HfCu2P2 in P-3m1 / DFT (r2SCAN) (remark: metallic, and in good metals electrons carry most of the heat) / electronic thermal conductivity κe at 300 K estimated using the Wiedemann-Franz law: 30 W/m-K / B/G: 1.99 / speed of sound (longitudinal): 5.40 km/s / shear-wave speed cs: 2.96 km/s / mean sound speed: 3.30 km/s / T_Debye: 397 K / minimal lattice thermal conductivity (k_min): 1.0 W/m-K
Al2Y6C in Fm-3m, No. 225 / DFT (r2SCAN) (remark: metallic, and in good metals electrons carry most of the heat) / electronic thermal conductivity κe at 300 K estimated using the Wiedemann-Franz law: 9.2 W/m-K / B/G: 1.35 / speed of sound (longitudinal): 5.29 km/s / shear-wave speed cs: 3.23 km/s / mean sound speed: 3.57 km/s / T_Debye: 361 K / minimal lattice thermal conductivity (k_min): 0.76 W/m-K
AlZnTi2 in P4/mmm, No. 123 / DFT (r2SCAN) (remark: metallic, and in good metals electrons carry most of the heat) / electronic thermal conductivity κe at 300 K estimated using the Wiedemann-Franz law: 27 W/m-K / B/G: 1.52 / speed of sound (longitudinal): 6.57 km/s / shear-wave speed cs: 3.89 km/s / mean sound speed: 4.31 km/s / T_Debye: 511 K / minimal lattice thermal conductivity (k_min): 1.3 W/m-K
half-Heusler CuMgSb / DFT (r2SCAN) (remark: metallic, and in good metals electrons carry most of the heat) / electronic thermal conductivity κe at 300 K estimated using the Wiedemann-Franz law: 28 W/m-K / B/G: 1.72 / speed of sound (longitudinal): 4.77 km/s / shear-wave speed cs: 2.73 km/s / mean sound speed: 3.04 km/s / T_Debye: 334 K / minimal lattice thermal conductivity (k_min): 0.78 W/m-K
Mo6AlGe in Pm-3 / DFT (r2SCAN) (remark: metallic, and in good metals electrons carry most of the heat) / electronic thermal conductivity κe at 300 K estimated using the Wiedemann-Franz law: 38 W/m-K / B/G: 1.84 / speed of sound (longitudinal): 6.73 km/s / shear-wave speed cs: 3.78 km/s / mean sound speed: 4.20 km/s / T_Debye: 507 K / minimal lattice thermal conductivity (k_min): 1.3 W/m-K
GaZr4C2 in Cmcm, No. 63 / DFT (r2SCAN) (remark: metallic, and in good metals electrons carry most of the heat) / electronic thermal conductivity κe at 300 K estimated using the Wiedemann-Franz law: 19 W/m-K / B/G: 1.55 / speed of sound (longitudinal): 6.70 km/s / shear-wave speed cs: 3.95 km/s / mean sound speed: 4.37 km/s / T_Debye: 511 K / minimal lattice thermal conductivity (k_min): 1.3 W/m-K
Nb5Ni4P4 in I4/m / DFT (r2SCAN) (remark: metallic, and in good metals electrons carry most of the heat) / electronic thermal conductivity κe at 300 K estimated using the Wiedemann-Franz law: 14 W/m-K / B/G: 1.92 / speed of sound (longitudinal): 6.99 km/s / shear-wave speed cs: 3.87 km/s / mean sound speed: 4.32 km/s / T_Debye: 542 K / minimal lattice thermal conductivity (k_min): 1.5 W/m-K
Cu3RhMg4 in P4/mmm, No. 123 / DFT (r2SCAN) (remark: metallic, and in good metals electrons carry most of the heat) / electronic thermal conductivity κe at 300 K estimated using the Wiedemann-Franz law: 91 W/m-K / B/G: 2.59 / speed of sound (longitudinal): 4.96 km/s / shear-wave speed cs: 2.50 km/s / mean sound speed: 2.81 km/s / T_Debye: 339 K / minimal lattice thermal conductivity (k_min): 0.91 W/m-K
BaPtAs2 in P2/m / r²SCAN+rVV10 (remark: metallic, and in good metals electrons carry most of the heat) / electronic thermal conductivity at 300 K from the Wiedemann–Franz law (PBEsol): 24 W/m-K / B/G: 2.09 / speed of sound (longitudinal): 3.67 km/s / shear-wave speed cs: 1.98 km/s / mean sound speed: 2.21 km/s / T_Debye: 225 K / minimal lattice thermal conductivity (k_min): 0.50 W/m-K
GaPdZr4 in I422, No. 97 / DFT (r2SCAN) (remark: metallic, and in good metals electrons carry most of the heat) / electronic thermal conductivity κe at 300 K estimated using the Wiedemann-Franz law: 7.1 W/m-K / B/G: 7.11 / speed of sound (longitudinal): 4.38 km/s / shear-wave speed cs: 1.51 km/s / mean sound speed: 1.71 km/s / T_Debye: 187 K / minimal lattice thermal conductivity (k_min): 0.55 W/m-K
Ru2NiY3 in P4/mmm, No. 123 / DFT (r2SCAN) (remark: metallic, and in good metals electrons carry most of the heat) / electronic thermal conductivity κe at 300 K estimated using the Wiedemann-Franz law: 100 W/m-K / B/G: 2.21 / speed of sound (longitudinal): 4.79 km/s / shear-wave speed cs: 2.55 km/s / mean sound speed: 2.85 km/s / T_Debye: 315 K / minimal lattice thermal conductivity (k_min): 0.76 W/m-K
Mo3V3Ge2 in R32, No. 155 / DFT (r2SCAN) (remark: metallic, and in good metals electrons carry most of the heat) / electronic thermal conductivity κe at 300 K estimated using the Wiedemann-Franz law: 15 W/m-K / B/G: 1.81 / speed of sound (longitudinal): 6.78 km/s / shear-wave speed cs: 3.83 km/s / mean sound speed: 4.26 km/s / T_Debye: 525 K / minimal lattice thermal conductivity (k_min): 1.4 W/m-K
NiZrP in P-6m2, No. 187 / DFT (r2SCAN) (remark: metallic, and in good metals electrons carry most of the heat) / electronic thermal conductivity κe at 300 K estimated using the Wiedemann-Franz law: 17 W/m-K / B/G: 1.79 / speed of sound (longitudinal): 6.88 km/s / shear-wave speed cs: 3.89 km/s / mean sound speed: 4.33 km/s / T_Debye: 526 K / minimal lattice thermal conductivity (k_min): 1.4 W/m-K
ZrY2N3 in P-3m1, No. 164 / DFT (r2SCAN) (remark: metallic, and in good metals electrons carry most of the heat) / electronic thermal conductivity κe at 300 K estimated using the Wiedemann-Franz law: 33 W/m-K / B/G: 1.36 / speed of sound (longitudinal): 7.91 km/s / shear-wave speed cs: 4.82 km/s / mean sound speed: 5.32 km/s / T_Debye: 664 K / minimal lattice thermal conductivity (k_min): 1.7 W/m-K
LaAg in Cmcm / DFT (r2SCAN) (remark: metallic, and in good metals electrons carry most of the heat) / electronic thermal conductivity at 300 K from the Wiedemann–Franz law (PBEsol): 7.6 W/m-K / B/G: 5.43 / speed of sound (longitudinal): 2.96 km/s / shear-wave speed cs: 1.14 km/s / mean sound speed: 1.29 km/s / T_Debye: 125 K / minimal lattice thermal conductivity (k_min): 0.31 W/m-K; vs observed: LaAg (cubic, Pm-3m): Debye temperature 125 K (calorimetric)
Zn5Ni2La in Immm, No. 71 / DFT (r2SCAN) (remark: metallic, and in good metals electrons carry most of the heat) / electronic thermal conductivity κe at 300 K estimated using the Wiedemann-Franz law: 36 W/m-K / B/G: 2.99 / speed of sound (longitudinal): 4.09 km/s / shear-wave speed cs: 1.97 km/s / mean sound speed: 2.21 km/s / T_Debye: 260 K / minimal lattice thermal conductivity (k_min): 0.70 W/m-K
Al3Sr2 in Fdd2, No. 43 / DFT (r2SCAN) (remark: metallic, and in good metals electrons carry most of the heat) / electronic thermal conductivity κe at 300 K estimated using the Wiedemann-Franz law: 5.1 W/m-K / B/G: 1.67 / speed of sound (longitudinal): 4.79 km/s / shear-wave speed cs: 2.76 km/s / mean sound speed: 3.06 km/s / T_Debye: 301 K / minimal lattice thermal conductivity (k_min): 0.62 W/m-K
PdMgEu in Pnma, No. 62 / DFT (r2SCAN) (remark: metallic, and in good metals electrons carry most of the heat) / electronic thermal conductivity at 300 K from the Wiedemann–Franz law (PBEsol): 43 W/m-K / B/G: 2.34 / speed of sound (longitudinal): 3.53 km/s / shear-wave speed cs: 1.84 km/s / mean sound speed: 2.06 km/s / T_Debye: 214 K / minimal lattice thermal conductivity (k_min): 0.49 W/m-K
RhHo2Si3 in P63/mmc, No. 194 / DFT (r2SCAN) (remark: metallic, and in good metals electrons carry most of the heat) / electronic thermal conductivity κe at 300 K estimated using the Wiedemann-Franz law: 22 W/m-K / B/G: 1.48 / speed of sound (longitudinal): 5.36 km/s / shear-wave speed cs: 3.20 km/s / mean sound speed: 3.54 km/s / T_Debye: 397 K / minimal lattice thermal conductivity (k_min): 0.93 W/m-K
W2TaSi6 in C222, No. 21 / DFT (r2SCAN) (remark: metallic, and in good metals electrons carry most of the heat) / electronic thermal conductivity κe at 300 K estimated using the Wiedemann-Franz law: 19 W/m-K / B/G: 1.32 / speed of sound (longitudinal): 6.80 km/s / shear-wave speed cs: 4.18 km/s / mean sound speed: 4.61 km/s / T_Debye: 574 K / minimal lattice thermal conductivity (k_min): 1.5 W/m-K
AlNi2Mg in P4/mmm, No. 123 / DFT (r2SCAN) (remark: metallic, and in good metals electrons carry most of the heat) / electronic thermal conductivity κe at 300 K estimated using the Wiedemann-Franz law: 110 W/m-K / B/G: 2.31 / speed of sound (longitudinal): 5.98 km/s / shear-wave speed cs: 3.13 km/s / mean sound speed: 3.50 km/s / T_Debye: 447 K / minimal lattice thermal conductivity (k_min): 1.2 W/m-K
Ti5Sn in Cmmm / DFT (r2SCAN) (remark: metallic, and in good metals electrons carry most of the heat) / electronic thermal conductivity κe at 300 K estimated using the Wiedemann-Franz law: 8.8 W/m-K / B/G: 1.89 / speed of sound (longitudinal): 5.87 km/s / shear-wave speed cs: 3.27 km/s / mean sound speed: 3.64 km/s / T_Debye: 414 K / minimal lattice thermal conductivity (k_min): 1.0 W/m-K
palladium (Pd) in R-3m, No. 166 / DFT (r2SCAN) (remark: metallic, and in good metals electrons carry most of the heat) / electronic thermal conductivity κe at 300 K estimated using the Wiedemann-Franz law: 41 W/m-K / B/G: 3.32 / speed of sound (longitudinal): 4.67 km/s / shear-wave speed cs: 2.17 km/s / mean sound speed: 2.44 km/s / T_Debye: 295 K / minimal lattice thermal conductivity (k_min): 0.82 W/m-K; vs observed: Pd (Fm-3m): transverse speed of sound 1932 m/s (polycrystal, 293 K); Pd (fcc, Fm-3m): longitudinal speed of sound 4540 m/s (293 K); Pd (phase not stated, 3-layer polytype): Debye temperature 275 K (calorimetric, Debye curve fitted where Cm = half of 3R)
Ta2Se in C2/m / DFT (r2SCAN) (remark: metallic, and in good metals electrons carry most of the heat) / electronic thermal conductivity κe at 300 K estimated using the Wiedemann-Franz law: 8.3 W/m-K / B/G: 2.07 / speed of sound (longitudinal): 4.22 km/s / shear-wave speed cs: 2.29 km/s / mean sound speed: 2.56 km/s / T_Debye: 288 K / minimal lattice thermal conductivity (k_min): 0.70 W/m-K; vs observed: Ta2Se (layered tetragonal, tP6, P4/nmm): Debye temperature 271 K (ceramic, calorimetric, heat capacity)